DFT results

compound & space group & case & lab value & theory & remark & result \\
\hline
rock salt yttrium monoxide & - & - & a = 4.872 Å (polycrystal, X-ray diffraction of pellets) & r2SCAN & - & density 6.317 g/cc; nearest-neighbor distance averaged over all atoms 2.398 Å; cell parameter a 4.796 Å; mean distance d_avg of the 6 nearest atoms from the O site 2.398 Å \\
hexagonal nickel nitride & - & uniaxially strained by -3% along [11-20] & - & PET-MAD-S 1.6 (machine-learned potential) & - & V/N 9.5 Å³/atom \\
trigonal Sn3TiSSe7 & P3m1 & P = 3 GPa & - & r²SCAN+D3(BJ) & doubtful: the gap is so narrow that the bands may be crossed or inverted & calculated min. direct gap 0.490 eV \\
Ba3Au2Zn2P4 & P-3m1 & at 4 GPa & - & r2SCAN & - & density of states N(E) averaged over approximately E_F ± 0.4 eV 0.150 states/eV per atom \\
Rh8Cu & I4/mmm & +3% shear strain between [001] and [100] & - & GFN1-xTB (tight binding) & - & strain energy 2.002 meV per atom; tangential stress 1.634 GPa \\
alpha-magnesium sesquicarbide & - & P = 12 GPa & - & r²SCAN+rVV10 & - & hole effective mass (harmonic mean over directions) 1.144 m_e; 50th-percentile optical transition energy 5.236 eV \\
orthorhombic Sn3Ge4Si3 & Imm2 & - & - & SevenNet-0 (machine-learned potential) & - & V/N 26.0 Å³/atom \\
orthorhombic VCoO3F & Cmc21 & - & - & r2SCAN & - & largest local spin magnetic moment μ_spin 2.900 Bohr magnetons \\